Computed values

Calculations on DyBaSrSbO6 [F-43m] with MACE-MPA-0 (machine-learned potential) yield a V/N of 15.1 A^3/atom.
With PET-MAD-S 1.6 (machine-learned potential), we obtain for Pd2GeIn [C222] a V/N of 17.3 A^3/atom.
With PBE+U, we obtain for Sr3CoNiO6 [R-3c] a V/N of 13.1 A^3/atom.
Calculations on δ-GaSe with PBE+D3(BJ) yield a V/N of 24.6 A^3/atom. As measured, it has a volume of 24.41 Å³/atom (diffraction).
With DFT-PBEsol, we obtain for AlAgCoTi [P4mm] ((001) plane strained biaxially by -2.4%) a V/N of 13.8 A^3/atom.
With MACE-MPA-0 (machine-learned potential), we obtain for Li2AsBiO6 [R3] a V/N of 11.4 A^3/atom.
Calculations on InGa2Al2P5 [Imm2] (-1.2% biaxial strain in the (010) plane) with GFN1-xTB (tight binding) yield a V/N of 22.3 A^3/atom.
With MACE-MPA-0 (machine-learned potential), we obtain for Zn3HgSe4 [Cm] a V/N of 25.4 A^3/atom.
With rev-vdW-DF2, we obtain for SnWS4 [P-6m2] a V/N of 20.1 A^3/atom.
With DFT-PBE, we obtain for TiNbSr2O6 [I4/m] a V/N of 12.8 A^3/atom.
Calculations on HfZr2SiO8 [Amm2] with MACE-MPA-0 (machine-learned potential) yield a V/N of 11.2 A^3/atom.
Calculations on ZrSi3O8 [P3] with DFT-PBE (remark: doubtful) yield a V/N of 18.9 A^3/atom.
Calculations on Cd2Hf [P63/mmc] ((0001) plane strained biaxially by -1%) with PET-MAD-S 1.6 (machine-learned potential) yield a V/N of 20.4 A^3/atom.
With DFT-PBE, we obtain for calcite CaCO3 [R-3c] a V/N of 12.7 A^3/atom. Measurements on CaCO3 (R-3c) find a volume of 12.25 Å³/atom (295 K, diffraction).
With PET-OMat-S (machine-learned potential), we obtain for Co2GeSi [Pmma] a V/N of 12.2 A^3/atom.
With DFT-PBEsol, we obtain for SiSn [Cm] ((010) plane strained biaxially by -1%) a V/N of 26.4 A^3/atom.